First-principles data

tetragonal B2NP [I-42d] by HSE → calculated minimum direct energy gap 3.439 eV
monoclinic calcium diphosphate [C2/m] by HSE → calculated minimum direct energy gap 7.432 eV, hole conductivity effective mass (directional harmonic mean) 2.497 m_e
hexagonal zinc telluride [P6_422], -0.8% uniaxial strain along [1-100] by GW (G0W0 from r2SCAN) → calculated minimum direct energy gap 1.475 eV [measured: unstrained ZnTe (F-43m): band gap = 2.26 eV]
orthorhombic Ga2Al3P5 [Imm2], on the lattice of Ga2Al3As5 by DD-r2SCANH → calculated minimum direct energy gap 2.618 eV
orthorhombic CdPb3S2Se2 [Pmm2], on the lattice of MgPb3S2Se2 by HSE → calculated minimum direct energy gap 0.566 eV
orthorhombic Al2PAsO8 [Cmmm], +1.2% shear strain between [001] and [100] by DD-r2SCANH → calculated minimum direct energy gap 5.734 eV
tetragonal Li2ClI [I-42d], +1.5% biaxial strain in the (001) plane by GGA-PBEsol → calculated minimum direct energy gap 4.351 eV
hexagonal YAgO2 [P6_3/mmc] by SOGGA11-X → calculated minimum direct energy gap 6.458 eV
BaZrF6 [Fm-3m] by HSE → calculated minimum direct energy gap 9.183 eV
orthorhombic Mg3ZnO4 [Pmm2], +1.5% biaxial strain in the (001) plane by r²SCAN → calculated minimum direct energy gap 3.437 eV
rhombohedral InGa6P5As2 [R3m] by MN12-SX → calculated minimum direct energy gap 1.112 eV
1T-tin diselenide, +0.75% uniaxial strain along [1-100] by GW (G0W0 from HSE06) → calculated minimum direct energy gap 2.054 eV [measured: unstrained SnSe2 (CdI2 type (C6), P-3m1): smallest direct gap = 1.62 eV (direct transition, optical absorption)]
PbSi5C6 [Pmm2] by r²SCAN → calculated minimum direct energy gap 1.043 eV
BiSbV2O8 [P2], +1.5% biaxial strain in the (100) plane by HSE → calculated minimum direct energy gap 3.616 eV
rhombohedral In2Al2P3Sb [R3m], +2% biaxial strain in the (11-20) plane by HSE → calculated minimum direct energy gap 0.823 eV, strain energy Es 8.786 meV per atom, average in-plane stress (tensile positive) 2.748 GPa
cubic Ag3VTe4 [P-43m] by HSE → calculated minimum direct energy gap 1.398 eV, hole conductivity effective mass (directional harmonic mean) 0.455 m_e
orthorhombic tin monosulfide [Pnma], -1.2% uniaxial strain along [001] by GGA-PBEsol → calculated minimum direct energy gap 0.644 eV [measured: unstrained SnS (alpha-SnS, orthorhombic Pnma): smallest direct gap = 1.39 eV (single crystal, 27 K, spectroscopic ellipsometry)]
InGaS2 [Cm] by LDA → calculated minimum direct energy gap 1.552 eV
trigonal Sc2AlN3 [P-3m1] by HSEsol → calculated minimum direct energy gap 2.965 eV
tetragonal Cd2SnSiP4 [I-4], +1.2% biaxial strain in the (110) plane by HISS+SOC → calculated minimum direct energy gap 2.243 eV
α-quartz silica [P3_221], +1% uniaxial strain along [0001] by SOGGA11-X → calculated minimum direct energy gap 9.916 eV [measured: unstrained SiO2 (P42/mnm): optical gap = 8.75 eV (single crystal, 290 K, optical absorption threshold)]
orthorhombic CsAuS [Cmcm] by HSE → calculated minimum direct energy gap 2.944 eV
trigonal NaCaLaH6 [P3] by TASK → calculated minimum direct energy gap 4.768 eV
hexagonal CsY2TlSe4 [P-6m2], +0.5% uniaxial strain along [0001] by M06-SX → calculated minimum direct energy gap 3.016 eV
trigonal NaAgZnS2 [P3m1] by r²SCAN → calculated minimum direct energy gap 0.201 eV
tetragonal HfZrSn2Se8 [I-4m2] by HSE → calculated minimum direct energy gap 1.005 eV
trigonal RbHgScF6 [P312] by HSE → calculated minimum direct energy gap 5.416 eV
orthorhombic Cd3Hg2S4Te [Imm2] by r2SCAN50 → calculated minimum direct energy gap 2.948 eV
orthorhombic Mg3HgS3Te [Pmm2] by r2SCANh → calculated minimum direct energy gap 1.821 eV
Ag2Ga2GeO6 [C2/m], at 12 GPa by HSE → calculated minimum direct energy gap 2.737 eV
monoclinic tritin tetroxide [P2_1/c] by HSE → calculated minimum direct energy gap 2.761 eV
tetragonal Cs2CaCdP2 [P-4m2] by r2SCAN50 → calculated minimum direct energy gap 3.905 eV